Calculated properties

formula	symmetry	system	method	remark	result	expt.
MgZnO₂	Cm	-	r²SCAN	-	mean atomic volume 11.8 A^3/atom	-
BaSr₂Hf₃O₉	P3̄m1	-	MACE-MPA-0+D3(BJ) (machine-learned potential)	without LO-TO splitting	highest-frequency Γ mode without LO–TO splitting 811 cm⁻¹	-
GeSi₁₁	P3m1	-	GGA-PBEsol	doubtful: the gap is so narrow that the bands may be inverted	hole effective mass mh* harmonically averaged over directions 0.242 m₀	-
lithium tellurite	C2/c	-	PBE+D3(BJ)	-	me* 1.61 m₀	-
GeZrO₄	P4̄m2	-	GGA-PBE	-	mean atomic volume 11.0 A^3/atom	GeZrO4 (I41/a): volume 10.41 Å³/atom (diffraction)
Hf₂Cd	I4/mmm	-	PET-OMAD-S (machine-learned potential)	-	lowest zone-center optical phonon frequency (negative if imaginary) 86.42 cm⁻¹	-
Si₂GeSn	P4̄m2	-1.2% equibiaxial strain in (001)	LDA	-	ΔE vs. the undeformed cell 2.819 meV per atom; half-trace of the in-plane stress tensor (compression negative) -1.573 GPa	-
NaTiO₃	P4mm	-	r2SCAN+rVV10	-	near-Fermi-level density of states (DOS, window half-width ≈ 0.2 eV) 0.602 states/eV per atom	-
TiRu	Pm3̄m	in the HfRu lattice	MACE-MPA-0 (machine-learned potential)	-	bulk modulus B0 98 GPa	-
Hf₇V	P6̄m2	-	GGA-PBE	doubtful	mean atomic volume 21.6 A^3/atom	-
GeSi₅N₈	I4̄	+3% equibiaxial strain in (100)	optB88-vdW	-	me* 0.85 m₀	-
iridium monosilicide	Pm3̄m	-	GGA-PBE	-	near-Fermi-level density of states (DOS, window half-width ≈ 0.2 eV) 1.159 states/eV per atom; Fermi-surface average of vF 3.272 10⁵ m/s	-
TiWCN	P3m1	-	PET-MAD-S 1.6 (machine-learned potential)	-	enthalpy of formation -0.60 eV per atom	-
half-Heusler lithium zinc nitride	-	-	r2SCAN+D3(BJ)	-	calculated smallest valence-to-conduction band gap at the same k-point 1.086 eV	band gap 1.98 eV (photoacoustic spectroscopy)
Mn2CuAuIn8	P422	-1% uniaxial strain along [110]	GGA-PBE	-	mean transverse strain ε_trans 0.309 %	-
Cd₂SO	P4/mmm	+1% equibiaxial strain in (110)	PET-OMat-S (machine-learned potential)	-	mean atomic volume 17.6 A^3/atom	-
W3MoS8	Imm2	-1.6% biaxial strain in the (010) plane	PBE+D3(BJ)	doubtful	me* 0.48 m₀	-
BaGa₂H₂	P3̄m1	uniaxial [0001] strain of -1.5%	PET-MAD-S 1.6 (machine-learned potential)	-	lowest zone-center optical phonon frequency (negative if imaginary) 101.0 cm⁻¹	-
MgAg4Cd2Sn	R-3m	-	MACE-MPA-0 (machine-learned potential)	-	elastic modulus C11 89.32 GPa; elastic modulus C12 49.97 GPa; elastic modulus C13 40.29 GPa; elastic modulus C33 87.97 GPa; elastic modulus C44 8.54 GPa	-
WMoSe4	P-6m2	-	r2SCAN+rVV10	-	enthalpy of formation -0.68 eV per atom	-
wurtzite zinc(II) sulfide	P6₃mc	-	MS2	-	calculated energy gap 2.57 eV	band gap 3.91 eV (2H, 2 K, gap at Gamma)
Y₂NiAlO₆	R3̄	-	GGA-PBEsol	-	total magnetic moment per atom 0.10 Bohr magnetons per atom	-
AgHgIn₆	P6̄m2	-1.5% equibiaxial strain in (0001)	GGA-PBE	-	near-Fermi-level density of states (DOS, window half-width ≈ 0.2 eV) 0.418 states/eV per atom; ΔE vs. the undeformed cell 2.383 meV per atom; half-trace of the in-plane stress tensor (compression negative) -0.860 GPa	-
rock-salt CaTe	Fm-3m	+1% uniaxial strain along [001]	PET-MAD-S 1.6 (machine-learned potential)	-	mean atomic volume 32.8 A^3/atom	unstrained CaTe (Fm-3m): volume 31.93 Å³/atom (diffraction)
InGa₃Se₃S	P3m1	at 3 GPa	GLLB-SC	-	me* 0.16 m₀	-
tetragonal hafnium dioxide	-	-	PW91	-	calculated energy gap 4.65 eV	HfO2 (monoclinic, P21/c): band gap 5.8 eV
cadmium(II) sulfide	P6₃mc	-	r²SCAN	-	hole effective mass mh* harmonically averaged over directions 0.376 m₀	CdS (phase not stated): hole mass 0.8 m_e (weighted average)
CdSnHg₂S₄	Pmmm	-	PET-MAD-S 1.6 (machine-learned potential)	-	enthalpy of formation -0.35 eV per atom	-
In3GaO6	R3	-	vdW-DF-cx	-	calculated energy gap 1.13 eV	-
MoReS₆	P4/m	-	GGA-PBEsol	-	cell parameter a 5.949 angstrom; unit cell dimension c 4.561 angstrom; D_calc 4.881 g/cm^3; average nearest-neighbour interatomic distance 2.199 angstrom	-
NbMoS₄	-	free-standing 2D crystal	PW91	-	electron work function 6.04 eV	-
SnGeSb₄S₈	Cm	in the SnGeSb₄Se₈ lattice	HSE06@PBE	-	calculated smallest valence-to-conduction band gap at the same k-point 1.221 eV	-